fluorite-type strontium dichloride was studied in PW91, where its theoretical energy band gap equals 5.47 eV. When it is measured, the band gap is 7.5 eV (Cl K and L2). Te (Cmmm) was studied in GGA-PBEsol (remark: doubtful), where its V/N equals 31.2 Å3/atom. Measurements on Te (P3221) find a volume of 33.77 Å³/atom (diffraction).